Crystal & Space group & Case & experimental value & Method & Result \\
\hline
ordered W$_{0.25}$Mo$_{0.75}$Te$_{2}$ & Pm & - & - & DFT (r2SCAN) & mean density of states in a window of roughly ±0.4 eV centred on E$_{F}$ 0.310 states/eV per atom \\
cubic perovskite CsMgF$_{3}$ & - & +3% axial strain in the [111] direction & - & DFT (r2SCAN) & harmonic mean of the directional hole effective masses 1.312 m_e \\
TiSiC$_{2}$ & P6$_{3}$mc & at 8 GPa & - & DFT (PBE) & atomic volume 11.3 A^3/atom \\
4H-Ag & P6$_{3}$/mmc & (0001) plane strained biaxially by +2.4% & unstrained Ag (P63/mmc): volume 18.04 Å³/atom (diffraction) & vdW-DF-cx & atomic volume 17.5 A^3/atom \\
Sb2Se3 & - & sheet & - & DFT (r2SCAN) & electron effective mass 0.15 m_e \\
KTaS$_{3}$ & R3m & at 2 GPa & - & AM05 & theoretical energy gap 0.37 eV \\
LaBe & Pm$\bar{3}$m & - & - & DFT (LDA) & atomic volume 21.7 A^3/atom \\
CrTiWN$_{3}$ & P$\bar{3}$m1 & - & - & PET-OMat-S (machine-learned potential) & second-order elastic constant C$_{44}$ 93.43 GPa; VRH Poisson's ratio 0.361; speed of sound (longitudinal, polycrystalline) 6.536 km/s; transverse wave speed c$_{T}$ in a polycrystalline solid 3.046 km/s; θ$_{D}$ from elastic constants 481.3 K \\
As$_{2}$Te$_{3}$ & C2/m & - & volume 28.45 Å³/atom (diffraction) & PET-OMat-S+D3(BJ) (machine-learned potential) & atomic volume 27.6 A^3/atom \\
Hf2Sn2S7Se & Cm & - & - & mBJ & harmonic mean of the directional hole effective masses 0.918 m_e \\
ScYAlN$_{3}$ & P3m1 & - & - & DFT (r2SCAN) & harmonic mean of the directional hole effective masses 2.054 m_e; Hill-averaged shear modulus G$_{H}$ 22.77 GPa; polycrystalline Young's modulus (Hill) 64.88 GPa; second-order elastic constant C$_{11}$ 214.7 GPa; second-order elastic constant C$_{12}$ 101.2 GPa \\
Pd3AgCu2Sn2 & Pm & - & - & MACE-MPA-0 (machine-learned potential) & min. optical phonon freq. at Γ (imag. as negative) 53.78 cm⁻¹ \\